Computed values

Formula, Space group, System, expt., Functional, Remark, Result
SiTe2, P42/nmc, -, -, r²SCAN+rVV10, -, net magnetic moment 0.00 μB per atom
KGaMo2O8, P-3, -, -, r²SCAN, -, formation energy -2.17 eV per atom
Fe6NiPd, R-3m, -, -, r²SCAN, -, formation energy -0.01 eV per atom
Nb2N3, Pnma, -, -, GGA-PBE, -, shear modulus 115 GPa; Young's modulus 307 GPa
RbCdHfTaO6, P21/m, -, -, HSE, -, calculated band gap 4.34 eV
Ta5IrB2, I4/mcm, -, -, GGA-PBE, -, formation energy -0.52 eV per atom
LuAuS2, R-3m, -, -, GGA-PBE, -, formation energy -1.28 eV per atom
AsClF6, P1, -, -, "PBEsol, on the structure from r²SCAN+D4, of the electrons alone", -, refractive index in PBEsol 1.442; birefringence in PBEsol 0.144
hexagonal elpasolite Cs2NaAlF6, -, -, -, "PBEsol, Reuss's bound at 300 K", -, Reuss bulk modulus at 300 K by PBEsol 32 GPa
thortveitite-type Mg2As2O7, C2/m, -, volume 11.77 Å³/atom (diffraction), r²SCAN+rVV10, -, volume 11.7 Å³ per atom
TiO2-II, Pbcn, -, "density 4350 kg/m³ (α-PbO2 type, theoretical density from unit cell); TiO2 (phase not stated): cohesive energy 6.47 eV per atom", r²SCAN, -, density 4.33 g/cm³; cohesive energy 6.77 eV/atom
NiO(OH), Fdd2, -, NiO(OH) (β): density 4.68 g/cm³, r²SCAN, -, density 5.26 g/cm³; cohesive energy 4.23 eV/atom; states at Fermi level 0.172 per eV per atom
Cs3TaSe5, P63/m, -, -, r²SCAN+rVV10, -, volume 33.8 Å³ per atom
LaMoO4Cl, Pc, -, -, r²SCAN, -, net magnetic moment 0.00 μB per atom
V2O3F3, P1, -, -, r²SCAN+U, the magnetic order is undecided, net magnetic moment 0.12 μB per atom
Na3As-type Li3P, -, -, -, r²SCAN+rVV10, -, formation energy -0.79 eV per atom
Na3TaSe4, P21, -, -, r²SCAN+rVV10, -, volume 27.1 Å³ per atom
CsGaH2, Cmcm, -, -, r²SCAN, -, volume 22.5 Å³ per atom
Sr5Co2Fe2O11, I4/mmm, -, -, r²SCAN, -, largest atomic moment 3.53 μB; magnetisation 0.00 T; lead of parallel spins over the best other order -311 meV per magnetic atom
Cu6B24S13, F23, -, -, r²SCANh, -, calculated least direct gap 2.52 eV; density 2.98 g/cm³; energy above competing phases -38 meV/atom
corundum-type Cr2O3, -, -, "ordered moment 2.8 μB (for Cr, 4.2 K)", r²SCAN+rVV10, -, largest atomic moment 2.34 μB; magnetisation 0.00 T; lead of parallel spins over the best other order -76 meV per magnetic atom
Hf3Ti2Si3, P63/mcm, temperature: 1200, -, PET-MAD, -, "mean linear thermal expansion from 300 K to 1200 K in dynamics under a universal potential 8.5 10⁻⁶/K; largest less least expansion among the cell's axes, from 300 K to 1200 K, in dynamics under a universal potential 6.0 10⁻⁶/K"
Hg3N2, R-3m, -, -, r²SCAN+D4, -, density 9.49 g/cm³
Ba4Fe3HfO12, R3m, -, -, r²SCAN, -, largest atomic moment 3.70 μB; magnetisation 0.00 T; lead of parallel spins over the best other order -45 meV per magnetic atom